When ZrV2N in P4/nmm (on the lattice of ZrTa2N) is calculated with HSE06, the computed band gap is 0.00 eV.

We ran PBEsol on KMg2Cd2P3 in R-3m and found that its bulk elastic modulus is 44 GPa.

We ran PBEsol on CsRbY2Se4 in P-6m2 and found that its Debye characteristic temperature from elastic data is 231.5 K.

When VWRhPt in Pmmm is calculated with LDA, the electronic density of states near the Fermi level (within about 0.2 eV) is 0.568 states/eV per atom and the average electron speed at the Fermi level is 5.678 10⁵ m/s.

When YC2 in Cmmm is calculated with MACE-MPA-0 (machine-learned potential) (remark: doubtful: the cells may differ in a second way, such as a distortion that only some of them made, so their differences needn't come from the stated change), the volume per atom is 10.8 A^3/atom. In the lab, YC2 (I4/mmm) shows a volume of 13.95 Å³/atom (diffraction).

We ran PBEsol on KZn2BSe3Cl2 in R32 and found that its volume per atom is 26.0 A^3/atom.

We ran PBEsol on Ag2HgSiS4 in I-42m and found that its formation energy is -0.36 eV atom⁻¹.

When SnGe3Si6 in Imm2 is calculated with PET-MAD-S 1.6 (machine-learned potential), the minimum optical phonon frequency ω_min at the Γ point (imaginary modes negative) is 59.06 cm^-1.

When Ga4Te3Se in Pm is calculated with MS-B86bl, the hole effective mass (harmonic mean over directions) is 0.156 m₀.

We ran GW (G0W0@r2SCAN) on GaAl3N4 in P-43m and found that its computed band gap is 5.05 eV. Experiment gives Al0.75Ga0.25N (alloy, wurtzite, P63mc) a band gap of 5.25 eV (film, 300 K, deep-UV photoluminescence).

We ran HSE06 on Si7C in Pmm2 (-2.4% uniaxial strain along [010]) and found that its volume per atom is 16.9 A^3/atom.

When KIn2 in Imma is calculated with PET-OMAD-S (machine-learned potential), the formation energy is -0.17 eV atom⁻¹.